First-principles data

LuScO2S [P4mm] (with the lattice vectors of LaScO2S) was studied in GGA-PBEsol, where its static relative permittivity equals 33.6. Experimentally, PbGeTeO6 (P312) has a static permittivity of 21 (trigonal layered, ordered Ge/Te octahedra, ceramic, along c, 300 K, dielectric measurement). PbGeTeO6 [P312] was studied in r2SCAN meta-GGA, where its static relative permittivity equals 16.9.